First-principles data

Task: estimate the r²SCAN result for Sc2ZnGe2 (scandium zinc germanide) [P4/mbm].
Answer: density 5.51 g/cm³, energy above competing phases 19 meV/atom, cohesive energy 4.16 eV/atom and states at Fermi level 0.33 per eV per atom

Task: estimate the r²SCAN result for a (010)-oriented intermetallic YCo3 surface [Cmcm].
Answer: work function 3.25 eV

Q: What does r2SCAN+rVV10 give for Ni2BiTe (nickel bismuth telluride) [P-6m2]?
A: The formation energy is -0.11 eV per atom.

Task: estimate the r²SCAN result for intermetallic Pd2CuGa6 [P-3m1].
Answer: density 7.63 g/cm³, energy above competing phases 10 meV/atom, cohesive energy 3.57 eV/atom and states at Fermi level 0.30 per eV per atom

Q: What does HSE give for chalcopyrite LiInTe2 [I-42d]?
A: The volume is 33.1 Å³ per atom.

Q: What does r2SCAN+U give for Sr8Y3BiCu8Nb4O32 [P1]?
A: The density is 6.12 g/cm³ and the energy above competing phases is 25 meV/atom.

Q: What does r2SCANh give for AsTe [Fm-3m]?
A: The formation energy is 0.20 eV per atom.

Q: What does r²SCAN give for Na3OsO4(OH)2 [P21/m]?
A: The shear modulus is 19 GPa and the Young's modulus is 50 GPa.

Task: estimate the HSE result for Cs12FeIr3F28 (cesium iron iridium fluoride) [Immm].
Answer: density 4.81 g/cm³ and energy above competing phases 3 meV/atom

Task: estimate the r2SCAN+rVV10 result for AgGe2Te3 [Immm].
Answer: shear modulus 27 GPa and Young's modulus 71 GPa

Q: What does r²SCAN give for the (001) surface of Al2AsSe [P4/mmm]?
A: The surface energy is 0.41 J/m².

Q: What does r²SCAN give for Sr2CoSi2O7 [P-421m]?
A: The magnetic moment is 0.00 μB per atom.
Measurements on it find a saturation moment per atom of 0.2917 μB (single crystal, in a saturating field, 2 K, high-field magnetization up to 32 T).